[r2SCAN] D019 TiCo3 (remark: doubtful): average volume per atom = 11.6 A^3/atom; vs observed: TiCo3 (Pm-3m): volume 11.38 Å³/atom (diffraction)
[mBEEF] Ti3Cr2Si3 [P63/mcm, hexagonal], neutral hydrogen in an interstitial position, supercell of 32 atoms (remark: doubtful: the average over energy may be far from the value at the Fermi level itself, and can even change the other way): density of states within about 0.4 eV of the Fermi energy = 0.716 states/eV per atom
[SCAN+rVV10] AuAsTe [C2/m], (001) surface, 13.1 Å film: work function φ = 4.72 eV
[r2SCAN] CdHg4Te5 [I-4m2]: ΔE_f = -0.26 eV per atom
[LDA] Y6GaSn2 [P-62m, hexagonal]: density of states within about 0.4 eV of the Fermi energy = 1.385 states/eV per atom
[HSE06] Y4Ag2InGa [R-3m], (11-20) surface, 10.2 Å film: density of states within about 0.2 eV of the Fermi energy = 0.518 states/eV per atom
[HSE12] Ru4Rh3 [P63/m, hexagonal], (0001)-oriented surface, 6.4-Å-thick slab: work function φ = 5.05 eV
[OFR2] Ba2Ir3AgSn4 [C222, orthorhombic], substitutional lead on the tin site (site 1 of 3), 1 in every 12 substituted: density of states within about 0.4 eV of the Fermi energy = 0.682 states/eV per atom
[PBEsol] W3B2 [P4/mbm], neutral W vacancy (4-fold site), 30-atom cell, W-rich: defect formation energy = 1.20 eV
[r2SCAN] Be2Pr2GeO7 [P-421m, tetragonal] (remark: not the ground state): max. atomic spin moment m_s = 1.919 μ_B
[v2-sregTM] Co3Ga, film with its surfaces parallel to the (100) planes, approximately 7 Å thick, with Sn on the outermost Ga sites: density of states within about 0.2 eV of the Fermi energy = 0.938 states/eV per atom, spin polarization P close to the Fermi level = -51.20 %, max. atomic spin moment m_s = 1.720 μ_B
[rMS-RPBEl] MnFeCo3Ni3 [Pmmm, orthorhombic]: density of states within about 0.4 eV of the Fermi energy = 0.741 states/eV per atom, spin polarization P close to the Fermi level = -42.84 %, max. atomic spin moment m_s = 3.397 μ_B
[HSE06] Ti3PtC2 [P63/mmc, hexagonal], neutral interstitial carbon, supercell of 48 atoms: density of states within about 0.4 eV of the Fermi energy = 0.373 states/eV per atom
[PBEsol] MoGaO3 [C2/c] (remark: not the ground state): Debye temperature from elastic constants = 381.1 K
[r2SCAN] Sr2MgIn2 [P4/mbm, tetragonal], (100)-oriented surface, 15.8-Å-thick slab: work function φ = 2.57 eV
[HSE06] In4Ga3P6As [Cm], neutral In vacancy (site 2 of 4), 42-atom cell, from the pure elements (remark: doubtful: it includes the strain energy of another functional's geometry): defect formation energy = 3.43 eV
[MACE-MPA-0 (machine-learned potential)] ReSeTe [F-43m, cubic]: average volume per atom = 22.9 A^3/atom
[PBEsol] TiMo5Al2 [R-3m, rhombohedral], substitutional zinc on the aluminum site, 1 in every 8 substituted: density of states within about 0.4 eV of the Fermi energy = 1.107 states/eV per atom
[HSE03] fluorite-type purple gold, substitutional molybdenum on the gold site, x_Mo = 25%: density of states within about 0.4 eV of the Fermi energy = 0.382 states/eV per atom
[optB88-vdW] AsSe2 [C2/m, monoclinic] (remark: doubtful): electron band mass = 0.31 m_e
[HSE06] Ti8C2N3 [C2/m, monoclinic]: density of states within about 0.4 eV of the Fermi energy = 0.391 states/eV per atom
[HSEsol] Li2O (lithia), film with its surfaces parallel to the (311) planes, ~14 Å thick: calculated minimum direct band gap = 4.214 eV
[SevenNet-0 (machine-learned potential)] Li8N2Te [I41md, tetragonal], substitutional arsenic on the nitrogen site, 1 in every 8 substituted: ΔE_sub = -0.10 eV
[r2SCAN] NbCrSi [P-62m, hexagonal], (10-10)-oriented surface, 5.7-Å-thick slab (remark: doubtful): specific surface energy = 2.64 J/m2
[r2SCAN] Mo3RuFe8 [P3m1, trigonal], neutral molybdenum vacancy (next to 12 Fe and 4 Mo), supercell of 36 atoms (remark: doubtful): density of states within about 0.4 eV of the Fermi energy = 0.871 states/eV per atom, spin polarization P close to the Fermi level = -22.53 %, total spin magnetic moment of the cell = 61.98 μ_B, max. atomic spin moment m_s = 2.760 μ_B
[PBEsol] Ba2GaSn6 [Fm-3m, cubic]: average volume per atom = 29.4 A^3/atom
[HSE06] Zr3SSe5 [Cm]: calculated VBM–CBM gap = 1.08 eV
[r2SCAN+D3(BJ)-ATM] Ag2Zn8Ga [C2/m, monoclinic], (100)-oriented surface, 6.7-Å-thick slab: specific surface energy = 1.13 J/m2
[ωB97X] alpha-potassium octahydrotriborate, substitutional aluminum on the boron site (4-fold site), 1 in every 12 substituted: calculated largest spacing between adjacent energy levels near the Fermi level = 11.81 eV, calculated electronic gap between occupied and empty levels = 11.81 eV
[DD-r2SCANH] BiSbSSe2 [Pm]: calculated VBM–CBM gap = 0.82 eV
[optB86b-vdW] Nb3In [P4/mmm, tetragonal], (110)-oriented surface, 7.2-Å-thick slab (remark: doubtful: it includes the strain energy of another functional's geometry): specific surface energy = 2.07 J/m2
[HSE06] MgLaY [I4mm, tetragonal], (100)-oriented surface, 7.5-Å-thick slab (remark: doubtful: it includes the strain energy of another functional's geometry): specific surface energy = 0.85 J/m2